Calculations on NiAu2Fe (P4/mmm) with MACE-MPA-0 (machine-learned potential) (remark: not the ground state) yield a formation energy of 0.15 eV per atom.
Calculations on ZnMgSSe (R3m) with DFT-PBEsol yield a formation energy of -1.03 eV per atom.
Calculations on SnTl2Se3 (P-1) with DFT-PBEsol yield a formation energy of -0.34 eV per atom.
With rSCAN, we obtain for InGa5As6 (P3m1) a formation energy of -0.43 eV per atom.
Calculations on GaCa3N3 (P4/mmm) with MACE-MPA-0 (machine-learned potential) yield a formation energy of -0.74 eV per atom.
With DFT-PBEsol, we obtain for Au4ZrS4 (I-42m) a formation energy of -0.27 eV per atom.
Measurements on Pb3SO6 (phase not stated) find a formation enthalpy of -344 kcal/mol (298 K). With vdW-DF-C09, we obtain for Pb3SO6 (Cmcm) (remark: doubtful: it includes the strain energy of another functional's geometry) a formation energy of -1.36 eV per atom.
Calculations on HfZrSe3Te (P21/m) with MS2 (remark: doubtful: it includes the strain energy of another functional's geometry) yield a formation energy of -1.26 eV per atom.
With DFT (LDA), we obtain for WHf3O8 (Amm2) (remark: doubtful: it includes the strain energy of another functional's geometry) a formation energy of -3.46 eV per atom.
Experimentally, Ni3Hf (P63/mmc) has a formation enthalpy of -200 kJ/mol. Calculations on Ni3Hf (R-3m) with DFT-r2SCAN yield a formation energy of -0.50 eV per atom.
With PW91, we obtain for NbSiC2 (R3m) (remark: doubtful: it includes the strain energy of another functional's geometry) a formation energy of 0.08 eV per atom.
Calculations on Ni2MgO4 (Fddd) with DFT-PBE (remark: not the ground state) yield a formation energy of -1.33 eV per atom.
Calculations on Al4N3P (Pm) with PET-MAD-S 1.6 (machine-learned potential) yield a formation energy of -1.16 eV per atom.
With PET-OMat-S (machine-learned potential), we obtain for AlBiPAs (R3m) a formation energy of -0.09 eV per atom.
With PET-OMat-S (machine-learned potential), we obtain for Hg2Ca2CTe (P-6) a formation energy of 0.01 eV per atom.
Calculations on FeVLa2O6 (P21/c) with PBE+U yield a formation energy of -3.07 eV per atom.
Calculations on Cu2GaBS4 (I-4) with MACE-MPA-0+D3(BJ) (machine-learned potential) yield a formation energy of -0.55 eV per atom.
With PBE+U, we obtain for Mn3AgYO8 (P3m1) a formation energy of -1.96 eV per atom.
With SevenNet-l3i5 (machine-learned potential), we obtain for TiAl2PbO6 (R32) a formation energy of -2.35 eV per atom.
With DFT-PBE, we obtain for Hf2RuNi (P4/mmm) a formation energy of -0.58 eV per atom.
Calculations on MgGeO2 (P4/nmm) with DFT (LDA) (remark: doubtful: it includes the strain energy of another functional's geometry) yield a formation energy of -1.78 eV per atom.
With DFT-PBEsol, we obtain for Hg3SeTe2 (P-3m1) a formation energy of -0.07 eV per atom.
With DFT-PBE, we obtain for Zr2Fe3Ga (P63/mmc) a formation energy of -0.39 eV per atom.
Calculations on Ba2BiIrO6 (Fm-3m) with SevenNet-0 (machine-learned potential) yield a formation energy of -1.75 eV per atom.
With DFT-PBEsol, we obtain for Sn3CO8 (Cmmm) a formation energy of -0.96 eV per atom.
Calculations on Al2PBi (P3m1) with PBE+D3(BJ) (remark: doubtful: it includes the strain energy of another functional's geometry) yield a formation energy of -0.07 eV per atom.
Calculations on Al3GaN4 (P-43m) with DFT-PBE yield a formation energy of -1.16 eV per atom.
Calculations on Ga4ISe2S (Cm) with PET-MAD-S 1.6 (machine-learned potential) yield a formation energy of -0.37 eV per atom.
With DFT-PBEsol, we obtain for Al5CuMoW (P4/mmm) (remark: doubtful: it includes the strain energy of another functional's geometry) a formation energy of -0.19 eV per atom.
With DFT (LDA), we obtain for MoSnSe4 (P2/m) (remark: doubtful: it includes the strain energy of another functional's geometry) a formation energy of -0.32 eV per atom.
With DFT-r2SCAN, we obtain for SnAsGe2 (Pmm2) (remark: doubtful: it includes the strain energy of another functional's geometry) a formation energy of 0.29 eV per atom.
Calculations on HfZrSr2O6 (P4/mmm) with DFT-PBE (remark: doubtful: it includes the strain energy of another functional's geometry) yield a formation energy of -3.48 eV per atom.